First-principles data

Crystal, Symmetry, System, Theory, Remark, Result, observed
WAlO4, Cmmm, -, r2SCAN, -, lattice constant a 6.333 Å; lattice constant b 6.635 Å; lattice constant c 2.827 Å; density 7.682 g/cm³; mean distance to the nearest neighbour 1.896 Å; shortest distance from W to its first shell of neighbours 1.905 Å, WAlO4 (C2/m): density = 7.69 g/cm³ (single crystal)
Cs2SrZn2S4, C2/m, -, r2SCAN, -, volume 28.2 Å³ per atom, -
PdGe3P4, I-42m, -, SG4, -, density of states within about 0.2 eV of the Fermi level 0.052 states/eV per atom, -
CrS2, Fmm2, -, PBEsol, -, calculated band gap 0.58 eV, -
SmCoGa, P4/nmm, -, PET-OMat-S (machine-learned potential), -, volume 19.8 Å³ per atom, SmCoGa (Pnma): volume = 18.65 Å³/atom (diffraction)
Al2SnN, P63/mmc, -, HSE06, -, calculated band gap 0.00 eV, -
TiCo5, F-43m, -, mBEEF, doubtful, density of states within about 0.2 eV of the Fermi level 0.962 states/eV per atom; spin polarisation near the Fermi level -63.13 %; largest spin moment on one atom 1.880 μB, -
Hg2MgSTe2, I-4m2, +0.5% biaxial strain in the (110) plane, PET-OMat-S (machine-learned potential), -, "energy relative to the unstrained cell 0.167 meV/atom; mean in-plane stress, positive in tension 0.163 GPa", -
Na4UO5, I4/m, +1.5% [001] uniaxial strain, r2SCAN, -, static dielectric constant 11.2, -
Na3InCl6, R3, at 4 GPa, HSE06, -, volume 22.5 Å³ per atom, -
NaBaPbNbO6, F-43m, -, MACE-MPA-0 (machine-learned potential), -, shear modulus (Hill average) 61.72 GPa; Young's modulus (Hill average) 159.7 GPa; elastic constant C11 243.4 GPa; elastic constant C12 71.63 GPa; elastic constant C44 49.35 GPa; Poisson's ratio (Hill average) 0.293, -
CaMn2NbO6, P1, -, PBEsol, -, hole mass (harmonic mean over directions) 1.902 m_e; shear modulus (Hill average) 52.69 GPa; Young's modulus (Hill average) 139.3 GPa; largest spin moment on one atom 3.929 μB; Poisson's ratio (Hill average) 0.322; longitudinal speed of sound in a polycrystal 6.405 km/s, -
HfCrIr2, P2/m, -, r2SCAN, -, density of states within about 0.2 eV of the Fermi level 0.726 states/eV per atom, -
C8H6BrN, P-1, -, HSE06+D3, -, electron effective mass 3.41 electron masses, -
Y2PtZn, P4/mmm, at the lattice parameters of Y2NiZn, HSE06, -, elastic constant C13 70.77 GPa; elastic constant C33 142.2 GPa; elastic constant C44 48.56 GPa; Poisson's ratio (Hill average) 0.296; longitudinal speed of sound in a polycrystal 4.335 km/s; transverse speed of sound in a polycrystal 2.332 km/s, -
KAuH2S2, Pm, at the lattice parameters of RbAuH2S2, HSE06@PBE, -, calculated band gap 2.16 eV, -